First-principles data

Compound, Space group, System, Method, Calculated band gap [eV], measured
6H-SiC, P63mc, -, MGGAC, 2.77, "band gap = 3.0 eV (6H, UV-Vis-NIR transmission)"
Lu2MgGeO6, R3, "ε_biax = +2.4% in the (0001) plane, all other strains zero", revPBE0, 6.26, -
TaGeSi, I4mm, -, r2SCAN meta-GGA, 0.00, "TaGeSi (phase not stated): band gap = 0 eV (metallic, no gap)"
InSb, P21/m, -, DFT (PBEsol), 0.00, "InSb (ZnS type, F-43m): band gap = 0.17 eV (298 K)"
AgSbS, Pnma, -, HSE06 hybrid DFT, 0.85, -
Zn2Sn2PAs3, C2, -, HSE06 hybrid DFT, 0.89, -
TaHf2Se4Te2, C2/m, -, HSE06+D3(BJ), 0.00, -
Zr2CrN, P-3m1, -, r2SCAN meta-GGA, 0.00, -
BaLiSb, P-6m2, lattice parameters set to LiBaAs values, WC, 0.36, -
Ti2Pt2AlSb, I-42d, -, r2SCAN+rVV10, 0.96, -
Sn5GeSi3C, Cm, -, r2SCAN meta-GGA, 0.00, -
alpha-WB, I41/amd, -, HSE06 hybrid DFT, 0.00, "band gap = 0 eV (a metal, no gap)"
In2GaBBi2Sb2, Pmm2, -, HISS, 0.00, -
LuFr3F6, I4/m, -, HSE12s, 7.79, -
Al3AsSb2, Imm2, -, CAM-B3LYP, 4.41, -
AuHgPd2Sc2, Amm2, -, HSE06 hybrid DFT, 0.00, -